Simulation summary

When W2CrO9 [Cmmm] (on the lattice of W2MoO9) is calculated with PBEsol, the density of states within about 0.4 eV of the Fermi level is 0.260 states/eV per atom.

We ran r2SCAN on WP [P6̄m2] and found that its volume is 14 Å³/atom. In experiments on WP (Pnma), the volume is 14.39 Å³/atom (diffraction).

We ran PET-OMAD-S (machine-learned potential) on WCrO₆ [P2₁] and found that its volume is 13 Å³/atom.

We ran LDA on LiInO2 [I41/amd] and found that its hole mass (harmonic mean over directions) is 0.904 m_e.

When ordered Si₀.₅Sn₀.₅ [Cm] is calculated with PBEsol, the shortest distance from Sn to another atom is 2.530 Å.

We ran PBE on Mn₂Fe₃PdNi₄ [P4mm] (+1.5% strain applied along the [110] axis) and found that its volume is 12 Å³/atom.

We ran PBEsol on SnSi₅C₆ [P3m1] (pressurized to 4.5 GPa) and found that its lattice constant a is 3.135 Å, its lattice constant c is 15.47 Å, its density is 4.177 g/cm³, its mean distance to the nearest neighbour is 1.884 Å, its shortest distance from C to its first shell of neighbours is 1.829 Å and its longest distance from C to its first shell of neighbours is 2.036 Å.

We ran PET-OMat-S (machine-learned potential) on a 2D sheet of SnSSe (+2% in-plane biaxial strain) and found that its energy relative to the unstrained cell is 7.534 meV/atom and its mean in-plane stress, positive in tension is 1.392 N/m.

When Sn3Ge3N8 [P-6] (+2% biaxial strain in the (0001) plane) is calculated with PET-MAD-S 1.6 (machine-learned potential), the energy relative to the unstrained cell is 9.361 meV/atom and the mean in-plane stress, positive in tension is 5.274 GPa.

We ran PBE on NbMn3Ag2C [Fd-3m] and found that its lattice constant a is 11.76 Å.

When KScTi2O6 [Amm2] is calculated with SevenNet-0 (machine-learned potential), the lowest optical phonon at the zone centre (negative if imaginary) is -94.82 cm⁻¹.

When ordered Ga₀.₆Al₀.₄P [R3m] is calculated with r2SCAN+D4, the volume is 20 Å³/atom.

When AuAlSSe [Pmn21] is calculated with WC, the density of states within about 0.2 eV of the Fermi level is 0.205 states/eV per atom.

When SnO₂ [P3₂21] is calculated with PBE, the calculated smallest direct gap is 1.882 eV. In the lab, SnO2 (P42/mnm) shows a band gap of 3.5 eV (n-type electrode).

We ran BLYP on NiS [Fm3̄m] (-0.5% isotropic strain within the (001) plane) and found that its density of states at the Fermi level is 0.773 states/eV per atom, its mean Fermi velocity is 6.201 10⁵ m/s, its energy relative to the unstrained cell is 0.560 meV/atom and its mean in-plane stress, positive in tension is -1.135 GPa.

When rock-salt ZnO [Fm3̄m] is calculated with r2SCAN, the lattice constant a is 4.278 Å, the density is 6.902 g/cm³ and the mean distance to the nearest neighbour is 2.139 Å. Experimentally, it has a = 4.28 Å (rock salt, high-pressure allotrope) and a density of 6.91 g/cm³ (rock salt).